First-principles data

1. CaTiIr2Ge (space group I-4m2): LDA mean density of states in a window of roughly ±0.2 eV centred on EF 0.704 states/eV per atom
2. Hg2ZnTe3 (space group I-4m2): PBEsol ΔEf -0.22 eV per atom
3. In2Si2P3Br3, Cd_In in a sheet, 25% Cd: HSE06 (remark: doubtful: the k-mesh, or the interpolation on it, may be too coarse) electron work function 6.02 eV
4. La3Pd2Ag (space group R-3c): PBEsol mean density of states in a window of roughly ±0.4 eV centred on EF 0.892 states/eV per atom, G_VRH 12.74 GPa, Hill-averaged Young's modulus 35.76 GPa, elastic tensor component C11 72.85 GPa, elastic tensor component C12 55.61 GPa, elastic tensor component C13 52.17 GPa
5. ScPd2AgGa2 (space group P-3m1), Pd_Ga×, 36-atom cell, from the pure elements: SevenNet-0 (machine-learned potential) E_form 0.17 eV
6. La2FeAlO6(100) surface (space group I4/m), 8.1 Å film: HISS (remark: not the ground state; doubtful: the result may have an error that comes from the set-up or the analysis) highest spin moment of any atom 4.184 μB
7. NiCu8Ga6(10-11) surface (space group R-3), 11.0 Å film: r2SCAN mean NN distance 2.421 Å, height difference between the highest and lowest nuclei in the film 10.21 Å, shortest interatomic distance d_min 2.325 Å
8. NbW3Co2Ni2Ge4 (space group Pm): rMS-RPBEl (remark: doubtful: it includes the strain energy of another functional's geometry) ΔEf -0.17 eV per atom
9. Ti2VTa3Ge3 (space group Amm2): optPBE-vdW ΔEf -0.37 eV per atom
10. Sr6AsP2At3 (space group C2/m): r2SCAN avg. distance from P to its 6 NNs 3.041 Å, avg. distance from As to its 6 NNs 3.089 Å
11. Mg3Y3IrCuZn (space group P3), Ir_Mg×, 27-atom cell, from the pure elements: r2SCAN+SOC (remark: doubtful: it includes the strain energy of another functional's geometry) E_form -0.34 eV
12. Y3CuAl5(10-10) surface (space group P-62m), 18.1 Å film: r2SCAN electron work function 3.31 eV
13. Ga2AlSb3 (space group Pmm2), Cd_Ga (site 2 of 3), 1 in 8: r2SCAN+D3(BJ)-ATM ΔE_sub 0.78 eV
14. SrIn2SnO6 (space group R-3), (11-20) surface, 8.3 Å film: PBEsol electron affinity (EA) 4.60 eV
15. PtPd4Ag4 (space group I4/mmm): SCAN+rVV10 mean density of states in a window of roughly ±0.4 eV centred on EF 0.603 states/eV per atom
16. IrRh3 (space group I4/mmm), Ru_Rh (site 1 of 2), 1 in 24: r2SCAN+rVV10 ΔE_sub 0.08 eV
17. LiTaIrAl (space group F-43m), V_Ta×, 32-atom cell, from the pure elements: PBEsol E_form 2.96 eV
18. CaAuAs (space group P-6m2): PBEsol ΘD (elastic) 224.0 K
19. Zr4Zn2S(100) surface (space group C2/m), 4.4 Å film: HSE06 theoretical band gap 0.00 eV
20. ZrWO4 (space group I41/amd), neutral Zr interstitial, 24-atom cell: r2SCAN maximum host-atom displacement 2.401 Å
21. Mg2CuInS4(100) surface (space group I-42m), 14.0 Å film: HSEsol (remark: doubtful: it includes the strain energy of another functional's geometry) E_surf 1.23 J/m2
22. TlMnCl3(001) surface (space group Pnma), 14.4 Å film: HSE06 valence band maximum below the vacuum level 6.88 eV
23. La6PtSe5 (space group C2/m), Zr substituting for La (site 1 of 2), 1 in 18: r2SCAN ΔE_sub 2.06 eV
24. YNbIr2Sb2(100) surface (space group Pmn21), 8.9 Å film: HSE06 valence band maximum below the vacuum level 4.15 eV
25. AgAl3(100) surface (space group P4/nmm), 10.1 Å film: r2SCAN+D4 E_surf 1.17 J/m2
26. NpRh3 (space group R-3m): LDA volume 15.2 Å^3/atom [measured: NpRh3 (Pm-3m): volume 16.41 Å³/atom (diffraction)]
27. Co3Si (space group P63/mmc), Ta_Co, 1 in 18: PBEsol ΔE_sub 0.08 eV
28. InAsS3, P_As in a sheet, 1 in 4: HSEsol valence band maximum below the vacuum level 6.03 eV
29. AuCl (space group I41/amd): PBEsol theoretical width of the largest electronic gap close to EF 1.443 eV, theoretical E_LUMO − E_HOMO 1.443 eV
30. BaFeSi3, slab cut parallel to the (100) plane, about 8 Å thick (on the ordered crystal's own axes), with Ni for the outermost Fe: vdW-DF-cx mean density of states in a window of roughly ±0.2 eV centred on EF 0.612 states/eV per atom
31. RuPt5Ag4Cu4 (space group P1): PBEsol volume 14.4 Å^3/atom
32. Gd2Zr2O7 pyrochlore, S_O (next to 2 Zr), 1 in 28: r2SCAN total magnetization of the cell 56 μB, highest spin moment of any atom 6.929 μB